Computed values

GFN1-xTB (tight binding) gives WSSe (space group Cm) (+0.8% biaxial strain in the (100) plane) a calculated band gap of 1.50 eV. In experiments on WSSe (P3m1), the optical gap is 1.89 eV (film, 1 layer, 4 K, reflectance contrast and photoluminescence).
DFT-PBEsol gives titanic chloride (space group P2/c) (on the lattice of ZrCl4) a calculated band gap of 2.37 eV.